Computed values

With SevenNet-l3i5 (machine-learned potential), we obtain for AuLuSSe (R3m, rhombohedral) (remark: without LO-TO splitting) a highest-frequency Γ mode without LO–TO splitting of 193 cm⁻¹.

Calculations on cuprite (Cu2O) (-1.2% isotropic strain within the (110) plane) with r2SCAN (remark: without LO-TO splitting) yield a highest-frequency Γ mode without LO–TO splitting of 663 cm⁻¹. Measurements on unstrained Cu2O (cuprite, Pn-3m) find a highest zone-centre phonon of 605 cm⁻¹ (single crystal, infrared reflectance with Kramers-Kronig transformation).

Calculations on hR3-CaSi2 (+2.4% isotropic strain within the (0001) plane) with PBE (remark: without LO-TO splitting) yield a highest-frequency Γ mode without LO–TO splitting of 380 cm⁻¹. Experimentally, unstrained CaSi2 (layered Zintl phase, R-3m) has a highest zone-centre phonon of 415 cm⁻¹ (powder, Raman spectroscopy).

Calculations on PbHfH6 (C2/m, monoclinic) with PET-MAD-S 1.6 (machine-learned potential) (remark: without LO-TO splitting) yield a highest-frequency Γ mode without LO–TO splitting of 1388 cm⁻¹.